Benchmark for Rb2PdC2 (P-3m1)

Lattice constant a
- calculated, DFT-PBEsol: 5.338 Å
- calculated, DFT-PBE: 5.456 Å
- calculated, DFT-HSE06: 5.421 Å
- calculated, DFT-r2SCAN: 5.392 Å
- calculated, DFT (LDA): 5.208 Å
- lab: 5.358 Å (diffraction)

Highest zone-center phonon (calculated without LO-TO splitting)
- calculated, DFT-PBE: 1827 cm⁻¹
- calculated, DFT-r2SCAN: 1862 cm⁻¹
- calculated, AM05: 1817 cm⁻¹
- calculated, DFT (LDA): 1859 cm⁻¹
- calculated, DFT-PBEsol: 1823 cm⁻¹
- calculated, PET-OMAD-S (machine-learned potential): 1812 cm⁻¹
- lab: 1842 cm⁻¹ (powder, Raman)

Band gap
- calculated, DFT-PBE: 1.54 eV
- calculated, GW (G0W0@HSE06): 2.80 eV
- calculated, GW (G0W0@PBE): 2.12 eV
- calculated, PBE0@PBE: 3.17 eV
- calculated, AM05: 1.53 eV
- calculated, rMGGAC: 1.76 eV
- calculated, revPBE: 1.60 eV
- calculated, GW (G0W0@LDA): 2.15 eV
- calculated, rSCAN: 1.69 eV
- calculated, DFT (LDA): 1.51 eV
- calculated, DFT-HSE06: 2.42 eV
- calculated, DFT-PBEsol: 1.50 eV
- calculated, DFT-r2SCAN: 1.69 eV
- calculated, PW91: 1.54 eV
- lab: 2.77 eV (optical gap, at the absorption edge's inflection point, at an unstated temperature, by diffuse reflectance, on a powder)